mBEEF run on As₂CaMgSr in No. 36 finished: formation energy = -1.2 eV atom⁻¹
LDA run on S₂Sb₂Se in No. 166, under an applied pressure of 3 GPa finished: V/N = 22 Å^3/atom
WC run on In2AlGaSe4 in I-42m finished: DOS within ~0.2 eV of EF = 0.101 states/eV per atom
HSE06 run on AlRuSc₂ in No. 123, under an applied pressure of 1.5 GPa finished: lowest zone-center optical phonon frequency (negative if imaginary) = 172.0 cm-1
PBEsol run on AgCd₂Zn in No. 99, in the unit cell of Au₂AgZn finished: DOS within ~0.2 eV of EF = 0.218 states/eV per atom, direction-averaged ωp = 8.520 eV, Drude ħω_p (ab-plane component) = 8.498 eV, c-axis Drude plasma frequency = 8.563 eV, product of resistivity and electron mean free path, averaged over directions = 10.51 10⁻¹⁶ Ω m², basal-plane ρλ = 10.54 10⁻¹⁶ Ω m²
r2SCAN run on TeTi in No. 62 finished: DOS within ~0.4 eV of EF = 0.688 states/eV per atom, max. Γ phonon freq. (computed cell) = 250.0 cm-1
r2SCAN run on Ba₄S₂SeTe in No. 47, +0.5% strain applied along the [001] axis finished: lowest zone-center optical phonon frequency (negative if imaginary) = 40.89 cm-1, ⟨ε∞⟩ = 4.731, direction-averaged n(0) = 2.175
PBEsol run on ZrPd2Al in Fm-3m, on the lattice of ZrPd2In finished: lowest zone-center optical phonon frequency (negative if imaginary) = 40.31 cm-1
HSE06 run on Ag2CdSiS2Se2 in Fmm2 finished: formation energy = -0.5 eV atom⁻¹
r2SCAN run on AgMgSn₂Sr in No. 119 finished: V/N = 27 Å^3/atom
sX-LDA run on CdPb₃S₃Se in No. 160 finished: calculated E_gap = 0.8 eV
r2SCAN run on AgRu₂Y₃ in No. 123 finished: calculated E_gap = 0.0 eV
SevenNet-0 (machine-learned potential) run on RhPt5 in C2/m, +3.6% uniaxial strain along [100], other dimensions held finished: lowest zone-center optical phonon frequency (negative if imaginary) = 43.06 cm-1
PBEsol run on As₅Ga₃In₄Sb₂ in No. 160 finished: second-order elastic constant C44 = 25.41 GPa, VRH Poisson's ratio = 0.280, hardness (Vickers, empirical estimate) = 4.309 GPa, polycrystalline longitudinal sound velocity = 4.105 km/s, transverse wave speed cT in a polycrystalline solid = 2.268 km/s, Debye characteristic temperature from elastic data = 249.2 K
PBEsol run on LuAuSi in P63mc finished: V/N = 19 Å^3/atom [observed: LuAuSi (P-6m2): volume = 18.79 Å³/atom (diffraction)]
HSE06 run on CsKLi₂Se₄Zr in No. 3, -1% strain applied along the [100] axis finished: calculated direct band gap = 3.418 eV
AM05 run on Ni2In3 in P-3m1, +1.6% uniaxial strain along [11-20], other dimensions held finished: DOS within ~0.2 eV of EF = 0.347 states/eV per atom
HSE06 run on Ge₆O₈Si in No. 216 finished: calculated direct band gap = 3.642 eV
rev-vdW-DF2 run on CHf₂N₃Ti₂ in No. 47, in the unit cell of Hf₂Zr₂CN₃ finished: DOS within ~0.2 eV of EF = 0.391 states/eV per atom
PET-MAD-S 1.6 (machine-learned potential) run on Cl₂IRb in No. 166 finished: V/N = 34 Å^3/atom
HSE06 run on zinc blende MgSe in No. 216, under biaxial strain of +2.25% in the (111) plane (remark: without LO-TO splitting) finished: maximum zone-center phonon frequency (no LO-TO splitting) = 264 cm-1
PBEsol run on HfO₂ in No. 137, +1.5% strain applied along the [001] axis finished: lowest zone-center optical phonon frequency (negative if imaginary) = 78.31 cm-1
r²SCAN+D3(BJ)-ATM run on α-AlF₃ in No. 167 finished: V/N = 11 Å^3/atom [observed: volume = 10.92 Å³/atom (diffraction)]
HSE06 run on Mn3Ga2Al in Cmmm, +3% shear strain between [010] and [001] finished: magnetic moment = 2.0 μ_B/atom